- Cu2HgSnTe4 [I-42m]: vdW-DF2 (remark: doubtful: it includes the strain energy of another functional's geometry) formation energy -0.01 eV per atom
- orthorhombic TaReTe4 [Pmmn, no. 59]: hybrid DFT (HSE06) threshold energy for strong absorption (10 per micrometer) 1.371 eV, reflectance at 589 nm 41.47 %, 589 nm refractive index 4.393, imaginary refractive index (589 nm) 0.967, 193 nm refractive index 1.527, imaginary refractive index (193 nm) 2.391
- orthorhombic SrGaBO4 [Pnma, no. 62]: DFT (r2SCAN) volume per atom 11.7 Å3/atom; vs experiment: SrGaBO4 (Pccn): volume = 14.18 Å³/atom (diffraction)
- orthorhombic CaZrO3: DFT (r2SCAN) volume per atom 13.0 Å3/atom; vs experiment: volume = 12.87 Å³/atom (diffraction)
- As2S2Se [R3m], -1% biaxial strain in the (0001) plane: rev-vdW-DF2 directional harmonic mean hole mass ⟨1/m_h*⟩⁻¹ 0.621 m_0, E_strained − E_unstrained 1.843 meV per atom, average in-plane stress (σ_xx + σ_yy)/2 (tensile > 0) -1.377 GPa
- trigonal MgAl2GeO6 [P-3m1, no. 164], biaxial ε_∥ = -0.8%, (0001) plane: r²SCANh computed lowest direct bandgap 1.710 eV
- Sc7V2Te2 [Imm2]: DFT (r2SCAN) magnetic moment 0.46 μB per atom
- cubic MgY [Pm-3m, no. 221], keeping the MgLa lattice: hybrid DFT (HSE06) computed band gap 0.00 eV
- tetragonal V5RuSi2 [P-4m2, no. 115]: PET-OMat-S (machine-learned potential) (remark: without LO-TO splitting) maximum zone-center phonon frequency (no LO-TO splitting) 372 cm-1
- triclinic MgCd3ZnS3Se2 [P1, no. 1], ordering with P1 symmetry, 45% of pairs unlike: DFT (r2SCAN) formation energy -0.97 eV per atom
- monoclinic MnCoNi2 [C2/m, no. 12]: DFT-LDA (remark: doubtful) volume per atom 9.9 Å3/atom
- PtPd2NiGe4 [Pm], +4.5% uniaxial strain along [001]: WC density of electronic states g(E) within roughly 0.2 eV on either side of the Fermi level 0.345 states/eV per atom, E_strained − E_unstrained 10.47 meV per atom, uniaxial normal stress (compression negative) 4.346 GPa
- monoclinic PbSnZn2Te4 [C2/m, no. 12], keeping the CdSnZn2Te4 lattice: MS-PBEl computed band gap 0.00 eV
- HfTiSnS6 [R-3]: HSE06+D3 lattice parameter along the a axis 6.175 Å, c 36.17 Å, crystallographic density D_x 4.483 g/cm³, average nearest-neighbor distance 2.490 Å, minimum distance from S to its nearest neighbors 2.439 Å, distance from sulfur to the furthest atom in its first coordination sphere 2.553 Å
- tetragonal MgY2Ag [P4mm, no. 99]: PET-OMat-S (machine-learned potential) G_VRH 20.80 GPa, Young's modulus E in the Hill approximation 54.07 GPa, relative total energy (P4/mmm phase taken as zero) 64.62 meV per atom, VRH Poisson's ratio 0.300, longitudinal sound velocity v_l (polycrystalline) 3.814 km s⁻¹, aggregate shear-wave velocity V_S 2.039 km s⁻¹
- rhombohedral MnB2GeO6 [R-3, no. 148], FM spin arrangement: optB88-vdW maximum local spin moment 4.548 μ_B
- orthorhombic Mn2Mo2Cr3Ru [Pmmm, no. 47]: MACE-MPA-0 (machine-learned potential) minimum optical phonon frequency ω_min at the Γ point (imaginary modes negative) 81.82 cm-1
- Zr2HfS2Se4 [P3m1], +1.5% biaxial strain in the (0001) plane, other dimensions held: vdW-DF-cx computed band gap 0.55 eV
- monoclinic Sn2CdTe3 [C2/c, no. 15]: DFT (r2SCAN) crystallographic density D_x 6.571 g/cm³, average nearest-neighbor distance 3.090 Å, lattice parameter along the a axis 7.636 Å, b lattice parameter 13.36 Å, c 7.690 Å, lattice angle β of the conventional cell 109.3 °
- Al2Se3 [Imm2]: hybrid DFT (HSE06) computed lowest direct bandgap 2.510 eV, directional harmonic mean hole mass ⟨1/m_h*⟩⁻¹ 0.877 m_0; vs experiment: Al2Se3 (defect wurtzite, P63mc): band gap = 3.1 eV (300 K)
- monoclinic PdGa2F8 [C2/m, no. 12], under 2 GPa pressure: SCAN0 computed lowest direct bandgap 4.008 eV
- NbO2 [I41/amd]: HISS aggregate shear-wave velocity V_S 4.341 km s⁻¹, Debye temperature from elastic constants 637.4 K; vs experiment: NbO2 (I41/a): Debye temperature = 597 K (from elastic constants, from low-temperature ultrasonic elastic constants); NbO2 (tetragonal, I41/a): transverse speed of sound = 4.041 km/s (296 K, Hill average from single-crystal constants, ultrasonic pulse)
- tetragonal Mg2GeO4 [I-42d, no. 122]: DFT (r2SCAN) formation energy -2.53 eV per atom
- tetragonal Hf8Ta [I4/mmm, no. 139]: DFT (PBEsol) formation energy 0.11 eV per atom
- tetragonal Bi2OS2 [P4/nmm, no. 129], under 4 GPa pressure: HSE06+D3 computed band gap 1.18 eV; vs experiment: Bi2OS2 (tetragonal layered, CeOBiS2 type, P4/nmm) at ambient pressure: band gap = 0.99 eV (powder, diffuse reflectance)
- trigonal SrZrTeO6 [P312, no. 149]: PBE0 computed band gap 5.37 eV
- orthorhombic Cu2GeTe3 [Imm2, no. 44], uniaxial strain ε = -0.5% along [001]: hybrid DFT (HSE06) density of electronic states g(E) within roughly 0.2 eV on either side of the Fermi level 0.073 states/eV per atom
- MgLa3S [Pmmm]: HISS Debye temperature from elastic constants 185.1 K
- monoclinic W2Mo2S2Te5Se [Cm, no. 8], biaxial ε_∥ = +3%, (001) plane: r²SCAN+D3(BJ) volume per atom 24.4 Å3/atom
- Mo2Ni3Au3 [Pmmn]: EAM (force field) (remark: doubtful: it relaxed to a cell whose proportions differ from the given one's by over 8%) bulk modulus B_0 146 GPa
- orthorhombic InAl3As3P [Amm2, no. 38]: GFN1-xTB (tight binding) volume per atom 22.7 Å3/atom
- P2OS2 [C2/m]: OFR2 (remark: doubtful) electron effective mass 0.46 m_0